Calculated properties

monoclinic Al2GaAs2Sb (Cm) by LDA (VWN) → theoretical direct band gap 0.663 eV
trigonal lithium aluminum telluride (P-3m1) by DFT-LDA → formation energy from the elements -0.66 eV atom⁻¹
tetragonal ordered CoNiGe0.5Si0.5 (P4mm) by RPA@PBEsol (remark: doubtful: it includes the strain energy of another functional's geometry) → formation energy from the elements -0.18 eV atom⁻¹
orthorhombic Ag2SiSe3 (Cmc21) by GGA-PBEsol → lowest optical-branch frequency at the BZ center (negative for an imaginary mode) 23.63 cm^-1
tetragonal GaInCdTe4 (I-4) by HSE → electron effective mass 0.14 m₀
cubic PdScAs (F-43m) by r²SCAN → V/N 19.0 A^3/atom
TlAlPAs (R3m) by LC-ωPBE → V/N 23.8 A^3/atom
trigonal Al5InN6 (P31m) by r²SCAN → V/N 11.1 A^3/atom
cubic HfRaO3 (Pm-3m) by GGA-PBEsol (remark: without LO-TO splitting) → top zone-centre optical mode 480 cm^-1
cristobalite-type PNO (I212121), -1% biaxial strain in the (010) plane by GGA-PBEsol → theoretical energy band gap 5.03 eV
1T-niobium ditelluride (P-3m1), -1% uniaxial strain along [1-100] by rVV10 → D(E) averaged from about 0.2 eV below to about 0.2 eV above EF 0.717 states/eV per atom, average band velocity magnitude at EF 4.122 10⁵ m/s, E_strained − E_unstrained 0.678 meV/atom, axial stress under uniaxial loading (tensile positive) -0.815 GPa
orthorhombic CuGeNO (Pmc21) by r²SCAN → static dielectric constant κ 8.1
tetragonal Ti2RuBe (P4/mmm) by PET-OMAD-S (machine-learned potential) → transverse elastic wave velocity in the polycrystal 3.163 km/s, Debye temperature from elastic constants 443.2 K
orthorhombic ordered Sn0.1Si0.5Ge0.4 (Imm2) by r²SCAN → V/N 22.4 A^3/atom
Cd2OS (P3m1), at 0.5 GPa by GGA-PBEsol → lowest optical-branch frequency at the BZ center (negative for an imaginary mode) 39.53 cm^-1
monoclinic nickel monoboride (C2/m) by HISS → V/N 8.5 A^3/atom [observed: NiB (Cmcm): volume 8.02 Å³/atom (diffraction)]
orthorhombic potassium selenide (Pnma) by DD-r2SCANH+SOC → theoretical energy band gap 3.99 eV
Al4PAs2Sb (I-4) by GFN1-xTB (tight binding) → V/N 22.3 A^3/atom
orthorhombic nickel disilicide (Cmce) by rVV10 → D(E) averaged from about 0.4 eV below to about 0.4 eV above EF 0.332 states/eV per atom
orthorhombic Al4CuPdLa2 (Amm2) by optB86b-vdW → D(E) averaged from about 0.2 eV below to about 0.2 eV above EF 0.449 states/eV per atom
orthorhombic MoNb3CN2 (Immm) by GGA-PBEsol → V/N 11.6 A^3/atom
tetragonal BiZn4CsAs2 (P4/mmm) by optB88-vdW → theoretical energy band gap 0.00 eV
rhombohedral RhNa2CsCl6 (R-3), at 2 GPa by r²SCAN → static dielectric constant κ 4.4
monoclinic Cu3Ga2LaO6 (C2/m) by r²SCAN → incompressibility 141 GPa
orthorhombic Ca2SrNa3AsSb2 (Amm2) by HSE → Ca–neighbour distance averaged over the 11 closest atoms 3.500 Å
monoclinic CdAg2SiSeTe3 (Cm) by HSE → V/N 30.2 A^3/atom
tetragonal Zn2Cu4Ca (I4/mmm) by r²SCAN → D(E) averaged from about 0.2 eV below to about 0.2 eV above EF 0.335 states/eV per atom
hexagonal PdBaO3 (P63mc) by PBEsol+U → incompressibility 69 GPa
rhombohedral MoRbF6 (R-3) by HSE → net magnetization 0.12 μB/atom
Ba2Co2OSe2F2 (I4/mmm) by GGA-PBEsol → elastic stiffness constant C13 49.76 GPa, elastic stiffness constant C33 81.18 GPa, elastic stiffness constant C44 39.43 GPa, largest local magnetic moment (spin contribution) 2.263 Bohr magnetons, VRH Poisson's ratio 0.296, polycrystalline longitudinal sound velocity 4.354 km/s
tetragonal Ni2CoIrSi2 (P4mm), on the lattice of IrPdNi2Si2 by HSE (remark: doubtful: the run may have ended in a false, metastable or unconverged electronic or spin state) → D(E) averaged from about 0.2 eV below to about 0.2 eV above EF 0.206 states/eV per atom, spin polarization P close to the Fermi level -45.84 %
Mo6B3C (Amm2), -1% biaxial strain in the (001) plane by OFR2 → theoretical energy band gap 0.00 eV